* YSi5 (space group P-1): r²SCAN volume 20.6 Å³/atom
* Ba₂MgN₃Sm (space group Cm, No. 8): r²SCAN volume 20.7 Å³/atom
* MnO₇RuS (space group P1̄, No. 2): r2SCAN+U+rVV10 volume 10.8 Å³/atom
* CoMgNi₃O₆ (space group C2, No. 5): r2SCAN+U volume 9.6 Å³/atom
* Al₃C₃Sc (space group P6₃/mmc, No. 194): r2SCAN+rVV10 volume 11.5 Å³/atom; vs observed: volume 11.68 Å³/atom (diffraction)
* Fe2Co3 (space group R-3m): r²SCAN volume 11.3 Å³/atom
* Ga₂HfO₅ (space group Pnnm, No. 58): r²SCAN volume 13.6 Å³/atom
* GeSc₂Sn (space group Cmcm, No. 63): r²SCAN volume 21.2 Å³/atom
* Nb₂O₇Rh (space group C2/c, No. 15): r2SCAN+rVV10 volume 11.3 Å³/atom
* CrO₆Sc₂Zn (space group P2₁/c, No. 14): r2SCAN+U volume 10.4 Å³/atom
* InN₄Y₃ (space group P6₃/mmc, No. 194): r²SCAN volume 14.4 Å³/atom
* As₈CoFe₇Li₈ (space group P4̄m2, No. 115): r²SCAN volume 15.6 Å³/atom